1. trigonal Cd3ZnS3Te (space group P3m1, no. 156), Mn_Zn center, 1/4 substitution: r2SCAN meta-GGA lattice parameter a 4.192 Å, cell parameter along the c axis 13.81 Å, average nearest-neighbor distance at the 4-coordinate dopant site 2.511 Å, per-atom volume change ΔV/V0 0.566 %
2. monoclinic HgZn2SSe2 (space group Cm, no. 8): r2SCAN meta-GGA lattice parameter a 13.46 Å, lattice parameter b 4.023 Å, cell parameter along the c axis 5.769 Å
3. tetragonal LaYAgZn (space group P4mm, no. 99), Sr_Y center, 1/8 substitution: r2SCAN meta-GGA lattice parameter a 3.686 Å, cell parameter along the c axis 7.471 Å, average nearest-neighbor distance at the 8-coordinate dopant site 3.221 Å, per-atom volume change ΔV/V0 1.333 %
4. A15 V3Pd, Mo_V center, x_Mo = 4.17%: r2SCAN meta-GGA lattice parameter a 4.790 Å, average nearest-neighbor distance at the 14-coordinate dopant site 2.799 Å, per-atom volume change ΔV/V0 0.582 %
5. orthorhombic Li4Mg2SiGe (space group Cmm2, no. 35): r2SCAN meta-GGA lattice parameter a 9.005 Å, lattice parameter b 9.007 Å, cell parameter along the c axis 6.368 Å
6. tetragonal Y4AuAg3 (space group P4/mmm, no. 123): r2SCAN meta-GGA lattice parameter a 3.619 Å, cell parameter along the c axis 14.42 Å
7. monoclinic Ta2WMoN4 (space group P2/m, no. 10): r2SCAN meta-GGA lattice parameter a 4.923 Å, lattice parameter b 2.908 Å, cell parameter along the c axis 5.793 Å
8. beta-Si3N4 (space group P63/m), Cr substituting for Si, 1 in 12: r2SCAN meta-GGA lattice parameter a 7.627 Å, cell parameter along the c axis 2.927 Å, average nearest-neighbor distance at the 4-coordinate dopant site 1.838 Å, per-atom volume change ΔV/V0 1.762 %
9. orthorhombic Y3PSb2 (space group Fmmm, no. 69): r2SCAN meta-GGA lattice parameter a 6.052 Å, lattice parameter b 6.053 Å, cell parameter along the c axis 18.07 Å, density ρ 5.429 g/cm³, mean distance to the closest neighbouring atom 2.927 Å, average distance between P and its 6 nearest neighbours 2.959 Å
10. rock-salt sodium bromide: DFT (PBEsol) lattice parameter a 5.934 Å, density ρ 3.270 g/cm³, mean distance to the closest neighbouring atom 2.967 Å, average distance between Br and its 6 nearest neighbours 2.967 Å; vs experiment: a = 5.97 Å (rock-salt, 298 K), density 3.2 g/cm³ (cubic, 298 K)
11. orthorhombic Ga2Al2AsSb3 (space group Pmm2, no. 25), Si_Ga center (next to 2 As and 2 Sb), 1/8 substitution: r2SCAN meta-GGA lattice parameter a 4.324 Å, lattice parameter b 8.502 Å, cell parameter along the c axis 5.989 Å, average nearest-neighbor distance at the 4-coordinate dopant site 2.556 Å, per-atom volume change ΔV/V0 0.131 %
12. triclinic K4PdP2S8 (space group P-1, no. 2), Te_S center (site 4 of 4), 1/16 substitution: r2SCAN meta-GGA lattice parameter a 6.485 Å, lattice parameter b 7.008 Å, cell parameter along the c axis 9.052 Å, average nearest-neighbor distance at the 2-coordinate dopant site 2.531 Å, per-atom volume change ΔV/V0 3.155 %
13. monoclinic ZrSi2 (zirconium disilicide) (space group C2/c, no. 15): r2SCAN meta-GGA lattice parameter a 3.688 Å, lattice parameter b 14.87 Å, cell parameter along the c axis 3.666 Å
14. trigonal TiMo3Se2Te6 (space group P3m1, no. 156): r2SCAN+rVV10 lattice parameter a 3.528 Å, cell parameter along the c axis 27.65 Å
15. monoclinic Mo4S5Te3 (space group Pm, no. 6): r2SCAN+D3(BJ) lattice parameter a 5.686 Å, lattice parameter b 3.302 Å, cell parameter along the c axis 13.38 Å
16. tetragonal NaPdTl2F6 (space group I4/mmm, no. 139): r2SCAN meta-GGA lattice parameter a 5.947 Å, cell parameter along the c axis 8.846 Å
17. monoclinic CaMoO4 (calcium molybdenum oxide) (space group C2/c, no. 15), Ge_Mo center, 1/4 substitution: HSE06 hybrid DFT lattice parameter a 5.230 Å, cell parameter along the c axis 11.48 Å, average nearest-neighbor distance at the 4-coordinate dopant site 1.775 Å, per-atom volume change ΔV/V0 -0.251 %
18. rhombohedral Sr2RhGa (space group R3m, no. 160), Li_Ga center, 1/7 substitution: r2SCAN meta-GGA lattice parameter a 4.321 Å, cell parameter along the c axis 24.49 Å, average nearest-neighbor distance at the 3-coordinate dopant site 2.619 Å, per-atom volume change ΔV/V0 -0.105 %
19. orthorhombic RbNa2Bi (space group Pmmn, no. 59): HSE06 hybrid DFT lattice parameter a 5.496 Å, lattice parameter b 7.293 Å
20. 4Hb-tantalum disulphide (space group P63/mmc, no. 194), Zn_Ta center (site 2 of 2), 1/12 substitution: r2SCAN+D3(BJ) lattice parameter a 3.356 Å, cell parameter along the c axis 23.79 Å, average nearest-neighbor distance at the 6-coordinate dopant site 2.563 Å, per-atom volume change ΔV/V0 0.980 %
21. Ba2Rh3PdSb4 (space group P-4m2): r2SCAN meta-GGA lattice parameter a 4.726 Å, cell parameter along the c axis 10.53 Å
22. Ni5AsSe2 (space group Fmmm): r2SCAN+D3(BJ) lattice parameter a 5.125 Å, lattice parameter b 5.120 Å, cell parameter along the c axis 17.38 Å, density ρ 7.665 g/cm³, mean distance to the closest neighbouring atom 2.353 Å, average distance between Se and its 4 nearest neighbours 2.311 Å
23. monoclinic BaPt2Sb2 (space group C2/m, no. 12): r2SCAN meta-GGA lattice parameter a 6.798 Å, lattice parameter b 6.843 Å, cell parameter along the c axis 10.47 Å, density ρ 10.52 g/cm³, mean distance to the closest neighbouring atom 2.841 Å, lattice parameter β (conventional cell) 91.48 deg; vs experiment: a = 6.702, b = 6.752, c = 10.474 Å (polycrystal, 295 K, powder X-ray diffraction, on the paper's own axes)
24. trigonal NbTi2Si2C5 (space group P3m1, no. 156), Ge_Si center (site 1 of 2), 1/8 substitution: r2SCAN meta-GGA lattice parameter a 3.247 Å, cell parameter along the c axis 13.50 Å, average nearest-neighbor distance at the 4-coordinate dopant site 2.007 Å, per-atom volume change ΔV/V0 0.771 %